Calculated properties

When HfSnPtSe₆ in P3m1 is calculated with HSEsol (remark: doubtful: the step to a band edge, which was taken from another method's bands, may not hold here), the calculated band gap Eg is 0.23 eV.
When BaNiAlF7 in C2/c is calculated with DFT-r2SCAN, the highest spin moment of any atom is 1.770 μ_B.
We ran DFT-PBEsol on ordered GaP₀.₄As₀.₆ in Cm (uniaxial strain ε = +3% along [100]) and found that its average volume per atom is 22.0 Å³ per atom.
When ordered Hg₀.₅Zn₀.₅Se in R3m is calculated with DFT-PBE (remark: doubtful), the C44 is 16.85 GPa, the ν (Hill average) is 0.336, the longitudinal wave velocity of the polycrystalline aggregate is 3.330 km s⁻¹, the polycrystalline transverse sound velocity is 1.655 km s⁻¹ and the ΘD (elastic) is 184.3 K.
We ran LAK on Al₅NP₄ in R3m (remark: doubtful: it includes the strain energy of another functional's geometry) and found that its formation enthalpy is -0.70 eV per atom.
When InGa₄P₃As₂ in R3m is calculated with AM05, the average volume per atom is 22.7 Å³ per atom.
When Sc₃InAl₂N₆ in P4mm is calculated with PET-MAD-S 1.6 (machine-learned potential), the average volume per atom is 10.6 Å³ per atom.
We ran PBE+U on Ba₃VO₅ in I4/mcm and found that its average volume per atom is 17.9 Å³ per atom.
When PtPdNi₂Si₄ in Pm is calculated with MACE-MPA-0 (machine-learned potential), the average volume per atom is 13.6 Å³ per atom.
We ran MACE-MPA-0 (machine-learned potential) on GaBP₂ in P4̄m2 and found that its K0 is 96 GPa.
When fluorite-type CoSi2 in Fm-3m is calculated with DFT-PBE, the average volume per atom is 12.8 Å³ per atom. In experiments on CoSi2 (Fm-3m), the volume is 12.87 Å³/atom (diffraction).
When ordered ZnSe₀.₅Te₀.₅ in P3m1 (+1.5% [112̄0]/[11̄00] shear strain) is calculated with PET-OMAD-S (machine-learned potential), the energy relative to the unstrained structure is 0.451 meV/atom and the shear stress τ is 0.374 GPa.
We ran LAK on Ga5AlSb6 in P3m1 and found that its average volume per atom is 30.8 Å³ per atom.
When GeSe₂ in P3̄m1 is calculated with PBE+D3(BJ), the K0 is 37 GPa.
When CoPd₃ in Pm3̄m (at p = 4 GPa) is calculated with DFT-r2SCAN (remark: doubtful: it includes the strain energy of another functional's geometry), the H − H(P4/mmm) is 16.39 meV/atom.
We ran DFT (LDA) on D022 VNi₃ (+1% axial strain along [001] at fixed cross-section) and found that its near-Fermi-level density of states (DOS, window half-width ≈ 0.2 eV) is 0.674 states/eV per atom and its ⟨vF⟩ is 2.720 10⁵ m/s.
When CdPTe₃ in C2/m (uniaxial strain ε = -1.5% along [100]) is calculated with PBE+D3(BJ), the d_max from Cd to its first coordination shell is 3.006 Å.
We ran DFT-r2SCAN on a sheet of PdNb2S4Se2 and found that its calculated band gap Eg is 0.00 eV.
We ran DFT-PBE on CuAu-ordered AlInAs2 in P-4m2 (+1.2% biaxial strain in the (001) plane) and found that its electron effective mass m* is 0.05 m₀.
We ran DFT-PBE on a 2D slab of ordered W₀.₅Mo₀.₅O₃ (+2% in-plane uniaxial strain perpendicular to the shortest lattice vector) (remark: doubtful) and found that its IP is 8.89 eV.
When CoSi in Pmmn is calculated with DFT-PBE, the N(EF) is 0.598 states/eV per atom, the ⟨vF⟩ is 2.856 10⁵ m/s, the spin polarization P close to the Fermi level is 13.11 % and the highest spin moment of any atom is 0.401 μ_B.
When AlN (+1.5% [0001]/[11̄00] shear strain) is calculated with DFT-PBEsol, the lowest optical phonon frequency at Γ (imaginary shown as negative) is 235.4 cm⁻¹, the average high-frequency dielectric constant is 4.565 and the static refractive index n(0) averaged over directions is 2.136. Experiment gives unstrained AlN (P63mc) an electronic permittivity of 4.6. Experiment gives unstrained AlN (wurtzite, P63mc) a refractive index of 2.2 (300 K).
When HfW₂TaSi₄ in Pm is calculated with DFT-PBEsol, the average volume per atom is 14.9 Å³ per atom.
When In₃Al₃N₂As₄ in P3m1 (at p = 0.5 GPa) is calculated with DFT-PBEsol, the average volume per atom is 20.7 Å³ per atom.